Simulation summary

formula & space group & case & method & remark & theoretical smallest valence-to-conduction band separation at the same k-point [eV] & lab value \\
\hline
inverse spinel magnesium indium sulfide & Imma, orthorhombic & using the r²SCAN-relaxed structure & G0W0 from HSE06 & - & 2.47 & - \\
orthorhombic gadolinium manganite & - & - & HSE & - & 2.17 & - \\
CsTmZnTe3 & Cmcm & on the r2SCAN+rVV10 structure & PBEsol-1/2 & 4f levels left out & 2.52 & - \\
Ba$_3$ThSe$_7$ & Imm2, #44 & - & vdW-DF3-opt2 & - & 0.73 & - \\
BaV$_2$O$_8$Se & Pnma, orthorhombic & - & GGA-PBEsol & - & 1.91 & band gap = 2.13 eV (powder, UV-vis diffuse reflectance) \\
InSb$_2$S$_4$Cl & C2/m, monoclinic & r2SCAN+rVV10 optimized structure & DD-r²SCANH with spin-orbit coupling & - & 2.32 & band gap = 1.8 eV (UV-vis diffuse reflectance) \\
marcasite-type ruthenium diphosphide & - & using the r²SCAN-relaxed structure & DD-RSH-CAM with spin-orbit coupling & - & 1.60 & - \\
zinc-blende beryllium sulfide & F-43m, cubic & - & revTPSS & - & 5.79 & - \\